DFT results

Experiment gives BaAu2In2 (Pnma) a volume of 25.51 Å³/atom (293 K, diffraction). DFT-HSE06 gives BaAu2In2 (I4/mmm) a V/N of 26.6 A^3/atom. DFT-HSE06 gives CuFe2RuSi4Sr2 (C222, No. 21) a magnetization M of 0.62 μB/atom. DFT-r2SCAN predicts that ordered Sn0.5Ge0.5O2 (Pnc2, No. 30) has a V/N of 10.5 A^3/atom. Experiment gives MgGeO3 (phase not stated) a refractive index of 1.755 (at 589 nm, middle principal value). DFT-PBEsol gives ilmenite-type MgGeO3 (R-3) an average high-frequency dielectric constant of 3.673, a polarization-averaged long-wavelength refractive index of 1.917 and an optical anisotropy Δn (ne − no) of -0.091.